PBEsol gives D024 ZrPd<sub>3</sub> in P6<sub>3</sub>/mmc an energy of formation of -0.86 eV/atom. Experimentally, it has a formation enthalpy of -338 kJ/mol.

HSE06+D3 gives rock-salt RbI in Fm-3m an energy of formation of -1.69 eV/atom. In experiments on RbI (Fm-3m), the formation enthalpy is -328 kJ/mol (298 K).

vdW-DF2 gives scacchite (manganous chloride) in R-3m an energy of formation of -1.38 eV/atom. When MnCl2 (R-3m) is measured, the formation enthalpy is -481 kJ/mol (trigonal, 298 K).

vdW-DF-cx predicts that corundum-type dititanium trioxide in R-3c has an energy of formation of -3.06 eV/atom. Measurements on Ti2O3 (R-3c) find a formation enthalpy of -367 kcal/mol (298 K).